First-principles data

[r2SCAN+U] baddeleyite-type hafnium oxide: B_0 = 207 GPa [experimental value: bulk modulus 195 GPa (X-ray diffraction under pressure)]
[r2SCAN+rVV10] rhombohedral Li5Sn2 (#166): B_0 = 32 GPa